Computed values

According to DSH, Te_{Se} in tetragonal Bi2O2Se in I4/mmm, no. 139 (1 of 5 replaced) has a theoretical width of the largest electronic gap close to E_F of 0.942 eV and a theoretical HOMO-LUMO gap of 0.942 eV.
According to DFT-LDA, S_{Cd}⁰ (next to 4 S) in trigonal ordered CdS0.5Se0.5 in P3m1, no. 156 (32-atom supercell) has a theoretical width of the largest electronic gap close to E_F of 0.498 eV and a theoretical HOMO-LUMO gap of 0.498 eV.
According to DFT (r2SCAN), Vac_{Zr}⁰ (site 1 of 2) in monoclinic ZrS2 in C2/m, no. 12 (36-atom supercell) has a theoretical width of the largest electronic gap close to E_F of 1.522 eV and a theoretical HOMO-LUMO gap of 1.522 eV. In experiments on undoped ZrS2 (P-3m1), the band gap is 1.78 eV (single crystal, optical absorption).
According to hybrid DFT (HSE06), Ba_{Cs} (3-fold site) in triclinic Cs4In2S5 in P-1, no. 2 (1 of 16 replaced) has a theoretical width of the largest electronic gap close to E_F of 3.188 eV and a theoretical HOMO-LUMO gap of 0.000 eV.
According to rev-vdW-DF2, As substituting for N (next to 2 Ga and 2 In) in In2Ga2AlN5 in Cm (1 in 25) has a theoretical width of the largest electronic gap close to E_F of 0.410 eV and a theoretical HOMO-LUMO gap of 0.410 eV.
According to DFT (r2SCAN), Zn_{Al} (site 2 of 2) in monoclinic In3GaAl2As6 in Pm, no. 6 (1 of 4 replaced) has a theoretical width of the largest electronic gap close to E_F of 0.752 eV and a theoretical HOMO-LUMO gap of 0.000 eV.
At the hybrid DFT (HSE06) level, Cu_{Se}⁰ (site 1 of 3) in monoclinic Ba2ThCu2Se5 in C2/m, no. 12 (30-atom supercell) shows a theoretical width of the largest electronic gap close to E_F of 1.404 eV and a theoretical HOMO-LUMO gap of 0.000 eV.
At the r2SCAN+rVV10 level, monoclinic SrCa5S6 in C2/m, no. 12 shows a theoretical width of the largest electronic gap close to E_F of 2.781 eV and a theoretical HOMO-LUMO gap of 2.781 eV.
At the hybrid DFT (HSE06) level, Ge_{i}⁰ in monoclinic ordered Ge0.125Si0.875 in P2/c, no. 13 (32-atom supercell) shows a theoretical width of the largest electronic gap close to E_F of 0.316 eV and a theoretical HOMO-LUMO gap of 0.316 eV.
According to DD-RSH-CAM, monoclinic GaAlBN3 in P21, no. 4 has a theoretical width of the largest electronic gap close to E_F of 6.265 eV and a theoretical HOMO-LUMO gap of 6.265 eV.
According to DFT (PBEsol), Mg_{Si} in tetragonal SiS2 in I-42d, no. 122 (1 of 8 replaced) has a theoretical width of the largest electronic gap close to E_F of 2.665 eV and a theoretical HOMO-LUMO gap of 0.000 eV.
At the DFT (PBEsol) level, Vac_{Al}⁰ (site 2 of 3) in triclinic ordered Ga0.25Al0.75N in P-1, no. 2 (32-atom supercell) (remark: doubtful: it relaxed to a cell whose proportions differ from the given one's by over 8%) shows a theoretical width of the largest electronic gap close to E_F of 2.853 eV and a theoretical HOMO-LUMO gap of 0.000 eV. As measured, Ga0.25Al0.75N (alloy, P63mc) has a band gap of 5.2 eV (film, doped, 295 K, photoluminescence).